TiN (titanium nitride) (+2.4% strain along the [111] axis, no transverse cell relaxation) was studied in MEAM (force field), where its lowest optical phonon frequency at Γ (imaginary shown as negative) equals 524.3 1/cm.
Within DFT-PBEsol, trigonal NbMoCN in P3m1, trigonal is found to have an enthalpy of formation of -0.7 eV/atom.
Within DFT-PBE, W (-2% isotropic strain within the (001) plane) is found to have a volume per atom of 16 Å3/atom. When unstrained W (Im-3m) is measured, the volume is 15.85 Å³/atom (298 K, diffraction).
tetragonal Pt$_2$Si (platinum silicide) in I4/mmm, tetragonal (1.5 GPa) was studied in DFT-PBE, where its DOS near E$_F$ (about ±0.2 eV) equals 0.247 states/eV per atom and its Fermi velocity averaged over the Fermi surface equals 10.52 10⁵ m/s.
α-quartz SiO$_2$ in P3$_1$21, trigonal (+1.5% isotropic strain within the (0001) plane) was studied in PET-MAD-S 1.6 (machine-learned potential), where its volume per atom equals 13 Å3/atom. In experiments on unstrained SiO2 (P3221), the volume is 12.56 Å³/atom (diffraction).
Within DFT-PBEsol, L10 PdAu is found to have a bulk modulus B of 193 GPa.
Within DFT (LDA), 3C-AlN is found to have a bulk modulus B of 211 GPa. In experiments on AlN (wurtzite, P63mc), the bulk modulus is 209.5 GPa (derived from measured elastic constants).
tetragonal intermetallic TiAgCuW in P4mm, tetragonal was studied in DFT-PBEsol, where its crystal density equals 11.23 g/cm³, its ⟨d$_{NN}$⟩ equals 2.685 Å, its cell parameter a equals 2.700 Å, its lattice parameter c equals 8.176 Å and its mean W-site bond distance (CN = 12) equals 2.750 Å.